At the PET-MAD-S 1.6+D3(BJ) (machine-learned potential) level, wurtzite InN in No. 186 shows an average volume per atom of 15.4 A^3/atom. In the lab, it shows a volume of 15.39 Å³/atom (diffraction).

At the DFT (PBEsol) level, SnHf₄GeSi₂O₁₆ in No. 115 shows a mass density of 7.287 g/cm3, a mean nearest-neighbour (NN) spacing of 1.797 Å, a unit-cell parameter a of 6.665 Å, a unit-cell edge length c of 6.246 Å, an avg. distance from Sn to its 4 NNs of 1.909 Å and an avg. distance from Ge to its 4 NNs of 1.746 Å.

At the PBE+D3(BJ) level, HfSTe in No. 156 shows a unit-cell parameter a of 3.738 Å, a unit-cell edge length c of 6.231 Å, a mass density of 7.449 g/cm3, a mean nearest-neighbour (NN) spacing of 2.651 Å and an average interlayer spacing of 6.231 Å.

At the r2SCAN+D4 level, an atomically thin sheet of GaSe shows an EA of 3.48 eV.

According to r2SCAN meta-GGA, LuGaO₃ in No. 8 (remark: doubtful) has a mh* (harmonic average over directions) of 1.252 mₑ.

According to DFT (PBE), the (11-20) surface of CuAlTe2 in R-3m (8.0 Å film) has a mean nearest-neighbour (NN) spacing of 2.483 Å, a slab thickness between the outermost nuclei of 10.76 Å and a smallest interatomic separation of 2.425 Å.

According to DFT (PBE), a neutral vacancy in fcc Cu (27-atom cell, μi = μi(pure element)) (remark: doubtful: it includes the strain energy of another functional's geometry) has an E_form of 0.71 eV. In the lab, Cu (fcc, Fm-3m) shows a vacancy formation energy of 1.27 eV (quenching).

At the r2SCAN+D3(BJ) level, aluminum-site germanium in AlYO₃ in No. 155 (on 1 of 8 sublattice sites) shows a total magnetic moment per cell of 1 Bohr magnetons and a largest on-site spin moment of 0.186 Bohr magnetons.

According to PET-OMat-S (machine-learned potential), B2 AgMg has an average volume per atom of 18.5 A^3/atom. In the lab, it shows a volume of 18.00 Å³/atom (diffraction).

According to SCAN, a neutral vacancy on the tellurium sublattice (site 1 of 5) in a sheet of Ge₂Sb₄Se₃Te₅ (28-atom cell, μi = μi(pure element)) (remark: doubtful: it includes the strain energy of another functional's geometry) has an E_form of 1.39 eV.

According to HSE06@PBE, a sheet of SnGeS2Se2 in Pm (2 layers) (remark: doubtful) has an EA of 5.81 eV.

At the DFT (PBE) level, the (0001) surface of GaAlO3 in R-3 (8.8 Å film) shows a valence band maximum below the vacuum level of 6.63 eV.

According to PET-MAD-S 1.6 (machine-learned potential), a neutral fluorine interstitial defect in Ga₂InAs₃ in No. 156 (24-atom cell, μi = μi(pure element)) has an E_form of -2.41 eV.

According to PET-OMAD-S (machine-learned potential), a neutral S interstitial in Mo3ReS4Te4 in Pm (24-atom cell, from the pure elements) (remark: doubtful: it includes the strain energy of another functional's geometry) has an E_form of 2.27 eV.

At the PBE+D3 level, CaHgSb in P-62m shows an electronic density of states near the Fermi level (within about 0.2 eV) of 0.353 states/eV per atom.

At the DFT (PBEsol) level, Y₂CaSe₄ in No. 10 shows a bulk elastic modulus of 45 GPa.

According to DFT (PBEsol), a neutral Ag vacancy in CoAgAl2 in P4/mmm (32-atom cell) has an average outward movement of the atoms coordinating the defect site of -0.042 Å and a maximum change in position of a host atom of 0.059 Å.

At the DFT (PBEsol) level, silicon-site germanium in PdHfSi in No. 62 (on 1 of 8 sublattice sites) shows a unit-cell parameter a of 6.528 Å, a lattice constant b of 3.860 Å, a unit-cell edge length c of 7.534 Å, an avg. dopant–NN distance (9 neighbors) of 2.667 Å and a per-atom volume change ΔV/V0 of 0.558 %.

According to DFT (PBE), the (0 0 1) MoW₂Si₄Ge₂ surface in No. 5 (13.4 Å thick) has a mean nearest-neighbour (NN) spacing of 2.520 Å, a slab thickness between the outermost nuclei of 11.66 Å and a smallest interatomic separation of 2.425 Å.

At the DFT (PBE) level, the (001) surface of NiO in Fm-3m (8.4 Å film) (remark: not the ground state) shows an electronic density of states near the Fermi level (within about 0.2 eV) of 0.549 states/eV per atom, a spin polarization ratio near the Fermi energy of -2.09 % and a largest on-site spin moment of 1.479 Bohr magnetons.

At the PBE+D3(BJ) level, a sheet of Nb4FeSe8 in C2/m (1 layer) shows a formation energy from the elements of -0.77 eV/atom.

At the PBE+D3(BJ) level, an atomically thin sheet of ZrHfS₂Se₂ in No. 10 (1-layer-thick film) shows a cleavage energy Ecl of 0.41 J/m^2.

According to r2SCAN meta-GGA, the (11-20) surface of ZnHgSTe in P3m1 (8.6 Å film) has a valence band maximum below the vacuum level of 5.78 eV.

At the revPBE level, an atomically thin sheet of HfS₂ shows a theoretical widest DOS gap near the Fermi level EF of 1.359 eV and a theoretical E_gap (HOMO-LUMO) of 1.359 eV.

According to DFT (PBE), Bi₂Ni₂TiMg in No. 160 (remark: without LO-TO splitting) has an ω_max(Γ) of 245 1/cm.

According to AM05, the (0 1 0) Ge₂NPO surface in No. 9 (9.3 Å thick) has a theoretical minimum direct band gap of 1.310 eV.

According to DFT (PBE), the (1 0 1) CuO surface in No. 131 (7.6 Å thick) has an electronic density of states near the Fermi level (within about 0.2 eV) of 0.696 states/eV per atom.

At the PBE+D3(BJ) level, Si substituting for In in InS in P63/mmc (1 in 16) shows a unit-cell parameter a of 3.859 Å, a unit-cell edge length c of 16.03 Å, an avg. dopant–NN distance (4 neighbors) of 2.316 Å and a per-atom volume change ΔV/V0 of -1.504 %.

At the DFT (PBE) level, VTiSi₄ in No. 38 shows a formation energy from the elements of -0.42 eV/atom.

At the DFT (PBEsol) level, germanium-site antimony in CaSiGe in No. 160 (6.25% Sb doping) shows an electronic density of states near the Fermi level (within about 0.4 eV) of 0.281 states/eV per atom.

According to PBE+D3(BJ), wurtzite AlAs has a theoretical E_gap of 1.83 eV. Experimentally, AlAs (F-43m) has a band gap of 2.16 eV.

According to PBE+D3(BJ), Re substituting for Mo (site 2 of 4) in Mo4S3Se2Te3 in P3m1 (1 in 12) has a unit-cell parameter a of 3.297 Å, a unit-cell edge length c of 25.51 Å, an avg. dopant–NN distance (6 neighbors) of 2.605 Å and a per-atom volume change ΔV/V0 of -0.615 %.